Computed values

Q: What does HISS give for CaYIr4 (F-43m) (+1% biaxial strain in the (001) plane) (remark: without LO-TO splitting)?
A: The top zone-centre optical mode is 236 1/cm.

Task: estimate the r²SCAN result for tetragonal CrRh4 (I4/m, #87) (remark: without LO-TO splitting).
Answer: top zone-centre optical mode 221 1/cm

Q: What does GGA-PBEsol give for orthorhombic Al2O3 (Pnma, #62) (remark: without LO-TO splitting)?
A: The top zone-centre optical mode is 920 1/cm.
As measured, Al2O3 (corundum, R-3c) has a highest zone-centre phonon of 751 cm⁻¹ (ceramic, Raman backscattering).

Task: estimate the GGA-PBEsol result for cubic AlF6La (Fm-3m, #225) (remark: without LO-TO splitting).
Answer: top zone-centre optical mode 624 1/cm

Task: estimate the HSE result for rhombohedral F6PbRe (R-3, #148) (remark: without LO-TO splitting).
Answer: top zone-centre optical mode 640 1/cm

Q: What does GGA-PBEsol give for tetragonal F2Sr2Te2Zn (P-4m2, #115) (biaxial ε_∥ = +1.2%, (100) plane) (remark: without LO-TO splitting)?
A: The top zone-centre optical mode is 269 1/cm.

Q: What does r²SCAN give for cubic Cu4NbPt (F-43m, #216) (biaxial ε_∥ = -0.8%, (110) plane) (remark: without LO-TO splitting)?
A: The top zone-centre optical mode is 387 1/cm.

Task: estimate the GGA-PBEsol result for rhombohedral ordered Sn0.5Ge2.5C (R3m, #160) (biaxial ε_∥ = -0.75%, (0001) plane) (remark: without LO-TO splitting).
Answer: top zone-centre optical mode 873 1/cm

Q: What does GGA-PBEsol give for thortveitite-type O7Sc2Si2 (+2.4% biaxial strain parallel to (001), zero out-of-plane strain) (remark: without LO-TO splitting)?
A: The top zone-centre optical mode is 1083 1/cm.

Task: estimate the r²SCAN result for cubic MoTaWZr (F-43m, #216) (remark: without LO-TO splitting).
Answer: top zone-centre optical mode 221 1/cm

Q: What does PET-OMat-S+D3(BJ) (machine-learned potential) give for orthorhombic HSb (Ama2, #40) (remark: without LO-TO splitting)?
A: The top zone-centre optical mode is 1799 1/cm.

Task: estimate the GGA-PBEsol result for orthorhombic AlCuNi2 (Pmmm, #47) (remark: without LO-TO splitting).
Answer: top zone-centre optical mode 336 1/cm

Task: estimate the GGA-PBEsol result for orthorhombic HfO4Si (Pnc2, #30) (same cell size and shape as SiGeO4) (remark: without LO-TO splitting).
Answer: top zone-centre optical mode 1095 1/cm
When unstrained HfO4Si (I41/amd) is measured, the highest zone-centre phonon is 1018 cm⁻¹ (Raman spectroscopy).

Q: What does PET-OMAD-S (machine-learned potential) give for tetragonal ordered PbS0.4Se0.6 (I4/mmm, #139) (remark: without LO-TO splitting)?
A: The top zone-centre optical mode is 177 1/cm.

Task: estimate the r²SCAN result for orthorhombic AsCuS2 (Pnma, #62) (remark: without LO-TO splitting).
Answer: top zone-centre optical mode 384 1/cm

Q: What does HISS give for SnCdZnO3 (P-3m1) (remark: without LO-TO splitting)?
A: The top zone-centre optical mode is 504 1/cm.

Q: What does HSE give for cubic Pd3Zr (Pm-3m, #221) (remark: without LO-TO splitting)?
A: The top zone-centre optical mode is 198 1/cm.

Q: What does GGA-PBEsol give for rhombohedral CoMoRu4 (R3, #146) (+1.6% biaxial strain parallel to (0001), zero out-of-plane strain) (remark: without LO-TO splitting)?
A: The top zone-centre optical mode is 239 1/cm.

Task: estimate the PET-OMat-S (machine-learned potential) result for monoclinic Ga7Sn3 (C2/m, #12) (remark: doubtful: it relaxed to a cell whose proportions differ from the given one's by over 8%; without LO-TO splitting).
Answer: top zone-centre optical mode 131 1/cm

Task: estimate the r²SCAN result for In5GaAs2Sb4 (C2) (+1.5% biaxial strain in the (001) plane) (remark: without LO-TO splitting).
Answer: top zone-centre optical mode 210 1/cm

Q: What does MACE-MPA-0 (machine-learned potential) give for orthorhombic NbRu2Ta2W (Cmmm, #65) (P = 5 GPa) (remark: without LO-TO splitting)?
A: The top zone-centre optical mode is 216 1/cm.

Task: estimate the r²SCAN result for trigonal Mg2S3SeZn2 (P3m1, #156) (uniaxial strain ∥ [11-20]: -1%) (remark: without LO-TO splitting).
Answer: top zone-centre optical mode 392 1/cm

Q: What does rVV10 give for monoclinic HfS4Sn (C2/m, #12) (remark: without LO-TO splitting)?
A: The top zone-centre optical mode is 318 1/cm.

Q: What does HISS give for TiCu2Sb (P4/mmm) (remark: without LO-TO splitting)?
A: The top zone-centre optical mode is 303 1/cm.